{"formula": "Ge6Si", "sg": "C2/m", "case": "(001) surface plane, 9.2 Å film, hydrogen-capped", "xc": "PBE0@PBE", "calculated energy gap [eV]": 2.01}
{"formula": "LiBiSeTe", "sg": "Pmn21", "case": "(100) surface, 8.9 Å film", "xc": "HSE06@PBE", "calculated energy gap [eV]": 1.34}
{"formula": "HfZrO4 (HZO)", "sg": "P2_1/m", "case": "(010) surface plane, 3.6 Å film", "xc": "DFT-PBEsol", "calculated energy gap [eV]": 3.57}
{"formula": "KNa2AuO", "sg": "P4/mmm", "xc": "DFT-r2SCAN", "calculated energy gap [eV]": 0.85}
{"formula": "GaN (gallium nitride)", "case": "(110) thin film, about 8 Å thick, with In for the outermost Ga", "xc": "DFT-PBEsol", "calculated energy gap [eV]": 0.00}
{"formula": "PtNiGeSi", "sg": "Pmn2_1", "case": "(100) surface plane, 3.5 Å film", "xc": "DFT (LDA)", "calculated energy gap [eV]": 0.00}
{"formula": "Au4BrCl3", "sg": "Imm2", "xc": "DFT-PBEsol", "calculated energy gap [eV]": 1.47}
{"formula": "Y4MgZnS8", "sg": "F-43m", "xc": "DFT-HSE06", "calculated energy gap [eV]": 2.14}
{"formula": "beta-silicon nitride", "case": "(0001) surface plane, 7.3 Å film", "experimental value": "bulk Si3N4 (amorphous): band gap = 5.0 eV (298 K)", "xc": "HSE06@PBE", "calculated energy gap [eV]": 3.26}
{"formula": "SnSb2Se2Te2", "sg": "R3m", "case": "sheet, 1 layer", "xc": "rVV10", "calculated energy gap [eV]": 0.18}
{"formula": "Ge2SeTe", "sg": "Pmc2_1", "case": "two-dimensional crystal, 2 layers", "xc": "optB88-vdW", "remark": "doubtful: the cells may differ in a second way, such as a distortion that only some of them made, so their differences needn't come from the stated change", "calculated energy gap [eV]": 0.66}
{"formula": "rutile MoO2", "sg": "P42/mnm", "case": "(001) surface, 6.7 Å film", "xc": "DFT (LDA)", "calculated energy gap [eV]": 0.00}
{"formula": "BiSb3Te6", "case": "two-dimensional crystal", "xc": "DFT-HSE06", "calculated energy gap [eV]": 1.08}
{"formula": "zinc blende ZnS", "case": "(110) surface plane, 3.8 Å film", "experimental value": "bulk ZnS (zinc-blende, F-43m): band gap = 3.67 eV (298 K, direct, optical absorption)", "xc": "DFT-PBEsol", "calculated energy gap [eV]": 2.82}
{"formula": "Fe2SiP", "sg": "Pmc2_1", "case": "(010) surface plane, 17.7 Å film", "xc": "DFT-PBEsol", "remark": "doubtful", "calculated energy gap [eV]": 0.00}
{"formula": "epsilon-molybdenum(VI) oxide", "experimental value": "MoO3 (α, Pnma): band gap = 3.1 eV", "xc": "DFT-PBEsol", "calculated energy gap [eV]": 1.69}
{"formula": "tetragonal zircon BVO", "xc": "B3LYP", "calculated energy gap [eV]": 4.00}
{"formula": "NaNO2 (sodium nitrite)", "sg": "Imm2", "case": "(110) surface plane, 6.1 Å film", "experimental value": "bulk NaNO2 (Imm2): optical gap = 3.22 eV (77 K, optical absorption onset)", "xc": "DFT-PBE", "calculated energy gap [eV]": 2.71}
{"formula": "CsCl-type CsI", "sg": "Pm-3m", "experimental value": "band gap = 6.3 eV (B2 (CsCl-type))", "xc": "HSE06@PBE", "calculated energy gap [eV]": 4.57}
{"formula": "Zr2Al", "sg": "I4/mcm", "case": "(101) surface plane, 4.2 Å film", "experimental value": "bulk Zr2Al (phase not stated): band gap = 0 eV (metallic, no gap)", "xc": "DFT (LDA)", "calculated energy gap [eV]": 0.00}
{"formula": "WMoSe4", "sg": "Pmma", "experimental value": "Mo0.5W0.5Se2 (monolayer, P63/mmc): optical gap = 1.57 eV (monolayer, 300 K, photoluminescence)", "xc": "HSE06@PBE", "calculated energy gap [eV]": 1.20}
{"formula": "Ca3Ag3As2P", "sg": "P-62m", "xc": "RPBE", "calculated energy gap [eV]": 0.00}
{"formula": "InGaS2", "sg": "R3m", "xc": "HSE06@PBE", "calculated energy gap [eV]": 1.64}
{"formula": "NbVP2", "sg": "Imm2", "case": "(010) surface plane, 8.2 Å film", "xc": "DFT-PBE", "calculated energy gap [eV]": 0.00}